Computed values

RbPO3 (rubidium polyphosphate) in P2_1/c, #14
functional: hybrid DFT (HSE06)
computed band gap: 7.14 eV

C10H18N2O6 in P21
functional: hybrid DFT (HSE06)
computed band gap: 4.33 eV

intermetallic Cr2NiPd8 in C2/m, #12
functional: DFT (r2SCAN)
computed band gap: 0.00 eV

VWO4 (vanadium tungsten oxide) in I4_1md, #109
functional: GW (G₀W₀@HSE06)
computed band gap: 1.33 eV

elpasolite Rb2KCuF6
functional: hybrid DFT (HSE06)
computed band gap: 4.39 eV

Ca3InN3 in P63/m
functional: hybrid DFT (HSE06)
computed band gap: 1.45 eV

TlCaO2Cl in P2_1/m, #11
functional: hybrid DFT (HSE06)
computed band gap: 3.15 eV

intermetallic VCo5 in Cmmm, #65
functional: DFT (r2SCAN)
computed band gap: 0.00 eV

PbFCl-type calcium hydride chloride
functional: GW (G₀W₀@r2SCAN)
computed band gap: 6.45 eV

RhTe (rhodium monotelluride) in P2_1/c, #14
functional: hybrid DFT (HSE06)
computed band gap: 0.00 eV

intermetallic Y5MgRu4 in P4/mmm, #123
functional: DFT (r2SCAN)
computed band gap: 0.00 eV

ErTmO2Se in P2_1/m, #11
functional: hybrid DFT (HSE06)
remark: 4f levels left out
computed band gap: 3.79 eV

La3Mn2Si2N3 in I4/mmm
functional: hybrid DFT (HSE06)
computed band gap: 0.00 eV

YCo3GeB in P6/mmm, #191
functional: DFT (r2SCAN)
computed band gap: 0.00 eV

Ca2LaAgS4 in P2/m
functional: hybrid DFT (HSE06)
computed band gap: 2.14 eV

CaRh2GaP in I4mm
functional: hybrid DFT (HSE06)
computed band gap: 0.00 eV

α-zinc molybdenum oxide
functional: hybrid DFT (HSE06)
computed band gap: 5.10 eV
lab value: optical gap 3.96 eV (roughly, as the cut-off of a 2 mm thickness, at an unstated temperature, by optical transmission, on a single crystal)

Ba2Ag3GaSn4 in P-4m2
functional: DFT (r2SCAN)
computed band gap: 0.00 eV

MnCr2S4 (manganese thiochromite) in C2/m, #12
functional: GW (G₀W₀@r2SCAN)
computed band gap: 1.68 eV

Cs2CoFeS4 in Fddd
functional: hybrid DFT (HSE06)
computed band gap: 1.36 eV

NbCrNi6 in Pmm2
functional: DFT (r2SCAN)
computed band gap: 0.00 eV

CdInF3 (cadmium indium fluoride) in C2/m, #12
functional: hybrid DFT (HSE06)
computed band gap: 1.49 eV

Na2MgGeBr6 in R3, #146
functional: r2SCAN+rVV10
computed band gap: 3.46 eV

Tl2NdTbSe4 (thallium neodymium terbium selenide) in P2/m, #10
functional: hybrid DFT (HSE06)
remark: 4f levels left out
computed band gap: 1.59 eV

Rb2AsCl5 in I4mm, #107
functional: hybrid DFT (HSE06)
computed band gap: 4.10 eV

C6H4Br2O2S in Cc, #9
functional: hybrid DFT (HSE06)
computed band gap: 3.99 eV

NH4CsI2 in I4_1/amd, #141
functional: hybrid DFT (HSE06)
computed band gap: 4.74 eV

La2YSb3 (lanthanum yttrium antimonide) in P-3m1, #164
functional: r2SCAN+rVV10
computed band gap: 0.00 eV

CaNd2Po4 in P2/m, #10
functional: hybrid DFT (HSE06)
remark: 4f levels left out
computed band gap: 0.82 eV

C3H10ClNO3 in P2_12_12_1, #19
functional: hybrid DFT (HSE06)
computed band gap: 6.82 eV

Zr2FeIr9 in P4/mmm
functional: DFT (r2SCAN)
computed band gap: 0.00 eV

Na3MnNp2N6 (sodium manganese neptunium nitride) in C2/m, #12
functional: hybrid DFT (HSE06)
computed band gap: 1.94 eV